Computed values

PBE predicts that wurtzite GaSb [P63mc] has a C44 of 23.11 GPa, a Poisson's ratio from the Hill-averaged bulk and shear moduli of 0.243, a Vickers hardness (empirical model) of 4.252 GPa, a longitudinal sound velocity v_l (polycrystalline) of 3.956 km/s, a speed of sound (shear waves, polycrystal) of 2.304 km/s and a Debye temperature from elastic constants of 245.0 K. In experiments on GaSb (F-43m), the Poisson's ratio is 0.248 (isotropic average of measured elastic constants), the microindentation hardness is 4.48 GPa, the longitudinal speed of sound is 4.26 km/s (298 K) and the transverse speed of sound is 2.52 km/s. In experiments on GaSb (zincblende, F-43m), the Debye temperature is 266 K (300 K).

PET-OMAD-S (machine-learned potential) predicts that In2Ga2PSb3 [No. 156] has a C44 of 21.38 GPa.

PET-OMAD-S (machine-learned potential) gives InAl2P3 [No. 156] a C44 of 31.30 GPa, a Poisson's ratio from the Hill-averaged bulk and shear moduli of 0.294, a Vickers hardness (empirical model) of 5.478 GPa, a longitudinal sound velocity v_l (polycrystalline) of 6.148 km/s, a speed of sound (shear waves, polycrystal) of 3.321 km/s and a Debye temperature from elastic constants of 393.7 K.

PBE predicts that rock-salt tin antimonide has a C44 of 15.05 GPa, a Poisson's ratio from the Hill-averaged bulk and shear moduli of 0.286, a longitudinal sound velocity v_l (polycrystalline) of 3.554 km/s, a speed of sound (shear waves, polycrystal) of 1.944 km/s and a Debye temperature from elastic constants of 208.5 K. Experiment gives SnSb (rhombohedral, incommensurately modulated superlattice, R-3m) a Debye temperature of 208 K (calorimetric, specific heat).

Stillinger-Weber (force field) gives Cd3Zn3S5Te [No. 156] a C44 of 30.97 GPa, a Poisson's ratio from the Hill-averaged bulk and shear moduli of 0.299, a longitudinal sound velocity v_l (polycrystalline) of 5.263 km/s, a speed of sound (shear waves, polycrystal) of 2.819 km/s and a Debye temperature from elastic constants of 326.5 K.

SevenNet-l3i5 (machine-learned potential) predicts that GaAlS3 [No. 148] has a C44 of 17.96 GPa.

GFN1-xTB (tight binding) predicts that SiGe [No. 166] (lattice parameters set to SiSn values) has a C44 of 26.67 GPa.

LDA gives rock-salt zirconium nitride a C44 of 129.5 GPa. In experiments on it, the C44 is 138 GPa (rock salt).

MACE-MPA-0+D3(BJ) (machine-learned potential) gives SeI2 [P42/mnm] a C44 of 0.69 GPa and a Poisson's ratio from the Hill-averaged bulk and shear moduli of 0.337.

PET-OMat-S (machine-learned potential) gives Sn4GeSTe4 [No. 160] a C44 of 11.97 GPa, a Poisson's ratio from the Hill-averaged bulk and shear moduli of 0.318, a longitudinal sound velocity v_l (polycrystalline) of 2.727 km/s, a speed of sound (shear waves, polycrystal) of 1.408 km/s and a Debye temperature from elastic constants of 149.9 K.

SevenNet-0 (machine-learned potential) gives Nb2CTi [No. 166] a C44 of 18.84 GPa, a Poisson's ratio from the Hill-averaged bulk and shear moduli of 0.400, a longitudinal sound velocity v_l (polycrystalline) of 5.713 km/s, a speed of sound (shear waves, polycrystal) of 2.329 km/s and a Debye temperature from elastic constants of 317.9 K.

PET-MAD-S 1.6 (machine-learned potential) gives YSc2InN4 [I4/mmm] a C44 of 127.5 GPa, a Poisson's ratio from the Hill-averaged bulk and shear moduli of 0.225, a longitudinal sound velocity v_l (polycrystalline) of 7.738 km/s, a speed of sound (shear waves, polycrystal) of 4.608 km/s and a Debye temperature from elastic constants of 653.0 K.